Calculated properties

1. CoTa₅ in P4/mmm, no. 123: r2SCAN+rVV10 calculated band gap 0.00 eV
2. NaSrBa₂ in P4mm, no. 99, on the lattice of Ba2SrCa: HSE06 calculated band gap 0.00 eV
3. NiCu₃ in Fm3̄m, no. 225, on the lattice of Cu3Al: PBEsol calculated band gap 0.00 eV [experiment: unstrained Cu0.75Ni0.25 (alloy, Fm-3m): band gap 0 eV (metallic, no gap)]
4. Al₆Ni₄NbTa in I4/mmm, no. 139: HSE06 calculated band gap 0.00 eV
5. AuYS₂ in P2/m, no. 10: GW (G0W0@HSE06) calculated band gap 2.09 eV
6. AgKCsSb in P2₁/m, no. 11: rev-vdW-DF2 calculated band gap 1.08 eV
7. Pd₂Rb₃CsTe₄ in C2, no. 5: HSE06 calculated band gap 1.17 eV
8. AlPtSr₂ in R3m, no. 160, +2% uniaxial strain along [11-20], other dimensions held: BEEF-vdW calculated band gap 0.00 eV
9. SnGe₉ in R3m, no. 160: PBEsol calculated band gap 0.00 eV [experiment: Ge0.9Sn0.1 (alloy, Fd-3m): smallest direct gap 0.53 eV (film, 59 nm, 82 K, photovoltage spectroscopy)]
10. alpha-PbO in P4/nmm: evGW0@r2SCAN calculated band gap 2.07 eV [experiment: band gap 1.96 eV (α, direct)]
11. GeSi₃ in Pmmn, no. 59, +1.5% biaxial strain in the (001) plane: HSE06 calculated band gap 0.88 eV
12. SnMg₃S₄ in P4/mmm, no. 123, +3.6% shear strain between [100] and [001]: r2SCAN calculated band gap 0.00 eV